When ScNiGa4Si [P4/mmm] is calculated with r2SCAN meta-GGA, the net moment is 0.00 μB/atom.

When LiLuOS [P4/nmm] is calculated with HSE06 hybrid DFT, the calculated least direct gap is 3.93 eV.

We ran r2SCAN+U on BaNi2(PO4)2 [R-3] and found that its calculated least direct gap is 4.33 eV.

When NaLiZnS2 [P3m1] is calculated with r2SCANh, the net moment is 0.00 μB/atom.

We ran r2SCAN meta-GGA on Ti4Co5Si2As2 [Cmm2] and found that its energy of formation is -0.67 eV/atom.

When wurtzite ZnSe [P63mc] is calculated with r2SCAN meta-GGA, the density is 5.26 g/cm³, the energy above competing phases is -523 meV/atom and the cohesive energy is 2.85 eV/atom. In experiments on ZnSe (P63mc), the density is 5.266 g/cm³ (wurtzite). In experiments on ZnSe (F-43m), the cohesive energy is 2.58 eV per atom (heats of formation).

When BiUTaO6 [Pc] is calculated with r2SCAN meta-GGA (remark: the magnetic order is undecided), the net moment is 0.22 μB/atom.

When Ge2SeS [Pmc2_1] is calculated with r2SCAN+rVV10, the density is 4.75 g/cm³, the energy above competing phases is 31 meV/atom and the cohesive energy is 3.72 eV/atom.

When CoNi5Ir [P1] is calculated with r2SCAN meta-GGA, the largest atomic moment is 2.06 μB, the magnetisation is 0.96 T, the size of the spin polarisation at Fermi level is 66 % and the lead of parallel spins over the best other order is 52 meV per magnetic atom.

We ran r2SCAN meta-GGA on ZrNbRu2 [Fm-3m] and found that its net moment is 0.07 μB/atom.

We ran GGA-PBEsol on K2PH2 [Imm2] and found that its net moment is 0.00 μB/atom.

We ran r2SCAN+U on BaCo4SnO7 [I-4] and found that its volume is 12.9 Å³/atom.

We ran r2SCAN+U on La2NiCoO6 [P-1] and found that its largest atomic moment is 2.77 μB and its magnetisation is 0.50 T.

We ran r2SCAN meta-GGA on Cs3AuS2 [R-3c] and found that its net moment is 0.00 μB/atom.

When AgCrSe2 (silver chromium diselenide) [R-3m] is calculated with r2SCAN+rVV10, the bulk modulus is 81 GPa. When AgCrSe2 (R3m) is measured, the bulk modulus is 57.8 GPa (roughly, at room temperature, from ultrasonic speeds of sound).

We ran r2SCAN+rVV10 on Cs2TlBiCl6 [P21/c] and found that its density is 4.44 g/cm³, its energy above competing phases is 18 meV/atom and its cohesive energy is 3.16 eV/atom.

When Ba2BeP2 [Pnma] is calculated with r2SCAN+rVV10, the calculated band gap is 0.44 eV.

When Ac2NiO4 [I4/mmm] (double counting: following, kelvin: 600) is calculated with PBEsol+DMFT at 600 K, paramagnetic, the paramagnet's gap by DMFT is 1.5 eV, the paramagnet's largest lasting local moment along one axis by DMFT is 1.8 μB and the largest instantaneous local moment along one axis by DMFT is 1.90 μB.

When VO (vanadium monoxide) [Pmmn] is calculated with r2SCAN+U, the volume is 10.0 Å³/atom. As measured, VO (Fm-3m) has a volume of 8.74 Å³/atom (diffraction).

We ran r2SCAN+U on K3Ti2F9 [C2] and found that its volume is 14.5 Å³/atom.

We ran r2SCAN meta-GGA on CsZn4SbP2 [P4/mmm] and found that its volume is 23.5 Å³/atom.

When Ba3FeN3 [P6_3/m] is calculated with HSE06 hybrid DFT, the calculated band gap is 0.29 eV.

We ran r2SCAN+U on FeSnF6 [P-1] and found that its density is 4.36 g/cm³ and its energy above competing phases is -47 meV/atom.

We ran r2SCAN meta-GGA on Sr2CuMnO5 [P4_2/mmc] and found that its net moment is 0.00 μB/atom.